Simulation summary

Task: estimate the r2SCAN result for AsBa4BiO8 (space group Cmmm, No. 65) (+1.5% uniaxial strain along [100]).
Answer: V/N 16.8 Å³/atom

Task: estimate the PBEsol result for Al4Co2Mn (space group R-3m, No. 166) (remark: not the ground state).
Answer: V/N 13.0 Å³/atom

Q: What does SevenNet-l3i5 (machine-learned potential) give for AlCaGeH (space group P3m1, No. 156)?
A: The V/N is 18.1 Å³/atom.

Q: What does MACE-MPA-0 (machine-learned potential) give for NbNi2 (space group Cmcm)?
A: The V/N is 13.4 Å³/atom.

Q: What does PBEsol give for ordered Ba0.5Sr0.5SnSe3 (space group Amm2, No. 38)?
A: The V/N is 26.0 Å³/atom.

Q: What does PBEsol give for L12 trititanium aluminide?
A: The V/N is 16.1 Å³/atom.
When Ti3Al (P63/mmc) is measured, the volume is 16.72 Å³/atom (300 K, diffraction).

Task: estimate the LDA result for MoNb (space group Imma, No. 74).
Answer: V/N 15.9 Å³/atom

Q: What does Stillinger-Weber (force field) give for ordered Cd0.75Zn0.25S0.75Te0.25 (space group Pm, No. 6) (+0.5% biaxial strain in the (010) plane)?
A: The V/N is 25.9 Å³/atom.

Task: estimate the r2SCAN result for Cu4InMn (space group F-43m, No. 216) (+3% uniaxial strain along [110]).
Answer: V/N 13.9 Å³/atom

Task: estimate the HSE06 result for CuRuZr4 (space group Cmmm, No. 65).
Answer: V/N 19.1 Å³/atom

Task: estimate the PBEsol result for SnSiO4 (space group P2221).
Answer: V/N 17.8 Å³/atom

Q: What does TM give for CuAu-ordered copper aluminum sulfide?
A: The V/N is 18.1 Å³/atom.
Experiment gives CuAlS2 (I-42d) a volume of 18.38 Å³/atom (diffraction).

Q: What does r²SCAN+SOC give for Cu2Nb (space group I4/mmm, No. 139)?
A: The V/N is 13.7 Å³/atom.

Q: What does HSEsol give for Fe5Li (space group P4/mmm, No. 123)?
A: The V/N is 12.7 Å³/atom.

Task: estimate the PET-OMat-S (machine-learned potential) result for Cs3AuF6 (space group P-1) (at 4 GPa).
Answer: V/N 20.9 Å³/atom

Task: estimate the SevenNet-l3i5 (machine-learned potential) result for RbCrS2 (space group R3m) (-1% biaxial strain in the (10-10) plane).
Answer: V/N 21.6 Å³/atom

Q: What does SCAN+rVV10 give for Sr3CaS4 (space group Cmmm)?
A: The V/N is 26.2 Å³/atom.

Q: What does HSE06 give for AlCu3Zn2 (space group Cmmm, No. 65)?
A: The V/N is 13.1 Å³/atom.

Task: estimate the r2SCAN result for ScBN2 (space group P2/m).
Answer: V/N 10.2 Å³/atom

Q: What does r2SCAN give for iron diarsenide (space group Pnnm, No. 58) (at 4 GPa)?
A: The V/N is 14.6 Å³/atom.
When FeAs2 (Pnnm) at ambient pressure is measured, the volume is 15.23 Å³/atom (diffraction).

Task: estimate the r2SCAN result for Ca3SSi (space group Imma, No. 74).
Answer: V/N 28.3 Å³/atom

Task: estimate the optB88-vdW result for BaCaLa2Rh (space group P4/mmm).
Answer: V/N 37.2 Å³/atom

Task: estimate the PET-MAD-S 1.6+D3(BJ) (machine-learned potential) result for As2OSSe (space group P1, No. 1) (-0.8% biaxial strain in the (010) plane).
Answer: V/N 21.4 Å³/atom

Q: What does r²SCAN+SOC give for NbPt2 (space group Immm) (-1.6% biaxial strain in the (001) plane)?
A: The V/N is 15.5 Å³/atom.
As measured, unstrained NbPt2 (Immm) has a volume of 15.60 Å³/atom (diffraction).